First-principles data

- Fe<sub>7</sub>Co (I4/mmm), Pt on the Fe site (site 1 of 3), 1 of 28 replaced: DFT-PBEsol lattice parameter a 3.976 angstrom, c lattice constant 11.30 angstrom, mean dopant–neighbour distance over the 8 closest atoms 2.513 angstrom, per-atom volume change ΔV/V<sub>0</sub> 2.103 %
- TiPtO<sub>4</sub> (I4<sub>1</sub>md), N on the O site (next to 2 Pt and 1 Ti), 1 of 24 replaced: r²SCAN+D3(BJ)-ATM substitution energy 3.0 eV
- FrAlPo2 (C2/c): PET-MAD-S 1.6 (machine-learned potential) (remark: doubtful: it relaxed to a cell whose proportions differ from the given one's by over 8%) K<sub>0</sub> 9 GPa
- VMo, thin film exposing the (001) face, ~12 Å thick ({100} of the parent cubic lattice): DFT-r2SCAN calculated energy band gap 0.0 eV
- 1T-PtSe<sub>2</sub> (P-3m1), Na on the Pt site, 1 of 18 replaced: r²SCAN+SOC mean density of states in a window of roughly ±0.4 eV centred on E<sub>F</sub> 0.215 states/eV per atom
- CaY<sub>2</sub>Au<sub>2</sub>CuIn<sub>3</sub> (110) surface (Amm2), film thickness 7.1 Å: DFT (LDA) (remark: doubtful) mean density of states in a window of roughly ±0.2 eV centred on E<sub>F</sub> 0.542 states/eV per atom
- Mn4IrPt3Sn4 (P-43m): PET-OMat-S (machine-learned potential) volume 20 Å3/atom
- BaPdAg<sub>2</sub> (11-20) surface (R-3m), film thickness 4.6 Å: HLE17 mean density of states in a window of roughly ±0.2 eV centred on E<sub>F</sub> 0.395 states/eV per atom
- Cu<sub>2</sub>HgGeSSe<sub>3</sub> (010) surface (Cm), film thickness 12.1 Å: DFT-r2SCAN EA 4.9 eV
- EuH<sub>2</sub> (Pnma): DFT-PBEsol volume 12 Å3/atom [experiment: volume 14.20 Å³/atom (diffraction)]
- CdZn<sub>7</sub>S<sub>7</sub>Se (Pm), neutral S-site vacancy (site 4 of 7), supercell of 32 atoms: DD-RSH-CAM calculated widest DOS gap near the Fermi level E<sub>F</sub> 2.697 eV, calculated HOMO-LUMO gap 2.697 eV
- InGaAs2 (I-42m), neutral Ga vacancy (site 2 of 2), 32-atom cell, from the pure elements: r²SCAN+D3(BJ) energy of formation 3.7 eV
- Cs4HCl2Br (P2/m), neutral Cl vacancy (site 2 of 2), 32-atom cell, from the pure elements: DFT-r2SCAN energy of formation 4.6 eV
- TaCuGaAl (Pmmm), neutral Cu-on-Ta antisite defect, relative to the pure elements, supercell of 32 atoms: DFT-HSE06 (remark: doubtful: it includes the strain energy of another functional's geometry) energy of formation 1.3 eV
- Zr<sub>3</sub>NbAl<sub>2</sub>C<sub>2</sub> (11-20) surface (P3m1), film thickness 8.1 Å: r²SCAN+D3(BJ) E<sub>surf</sub> 2.4 J/m²
- Zr<sub>3</sub>O (P6<sub>3</sub>22): DFT-r2SCAN formation enthalpy -1.5 eV per atom